Simulation summary

Ca7FePt2O12 (space group R32); PBE+U; mean atomic volume 12.9 Å3/atom
GaSBr (space group Pmmn), -2.4% uniaxial deformation along [010]; PBE+D3(BJ); strain energy 2.551 meV/atom; uniaxial stress σ (positive in tension) -1.467 GPa
ZrMo3Te8 (space group Pm), at 0.5 GPa; rVV10; maximum first-shell bond length around molybdenum 3.096 angstrom; volumetric change -1.260 %
InBiSb₄Te₉, 2D sheet, in-plane strain: -1.6%, biaxial; HSE06@PBE (remark: doubtful); E_vac − E_CBM 4.36 eV
B20 MnSi (space group P213), +2% biaxial strain in the (111) plane; LDA; electronic DOS in a window of about ±0.2 eV centered on the Fermi energy 0.772 states/eV per atom; spin polarization near EF -28.42 %; maximum atom-resolved spin moment 1.226 μB; vs experiment: unstrained MnSi (B20, P213): ordered moment = 0.4 μB (for Mn, approximate, low-temperature helical phase)
Bi₄Au₂YLa (space group P4mm); revPBE (remark: doubtful: it includes the strain energy of another functional's geometry); E_form -0.52 eV per atom
FeMgO₂ (space group R3̄m), (0001) plane strained biaxially by +1.6%; r²SCAN; total magnetic moment per atom 1.00 μ_B/atom
Bi₄Pd₃Eu₃ (space group I4̄3d); PBE+U; total magnetic moment per atom 0.00 μ_B/atom
ordered PtGe₀.₅Si₀.₅ (space group Pmn2₁), (010) plane strained biaxially by -1%; SevenNet-l3i5 (machine-learned potential); mean atomic volume 16.1 Å3/atom
inverse perovskite InTi₃N, +2.25% axial strain along [110] at fixed cross-section; GGA-PBEsol; strain energy 3.937 meV/atom; uniaxial stress σ (positive in tension) 4.258 GPa
Ge3Si3N8 (space group C2), +1% biaxial strain in the (010) plane; GGA-PBE; mean atomic volume 10.7 Å3/atom
ScAuO₂ (space group P6₃/mmc), +3% biaxial strain in (0001), no Poisson relaxation; GLLB-SC; electron effective mass 0.68 m_0
Ga₄Ti₅ (space group P6₃/mcm); optB88-vdW; computed band gap Eg 0.00 eV
wurtzite AlSb (space group P6₃mc), +4.5% shear deformation between [112̄0] and [0001]; GGA-PBE (remark: without LO-TO splitting); top zone-centre optical mode 310 cm^-1; vs experiment: unstrained AlSb (F-43m): highest zone-centre phonon = 319 cm⁻¹ (infrared reststrahlen reflectivity)
Ni₆PtFe (space group Fm3̄m); PET-OMat-S (machine-learned potential); E_form -0.07 eV per atom
CrMo₂N₃ (space group R3̄); r²SCAN (remark: doubtful); electronic DOS in a window of about ±0.4 eV centered on the Fermi energy 0.372 states/eV per atom; spin polarization near EF 10.66 %; maximum atom-resolved spin moment 2.154 μB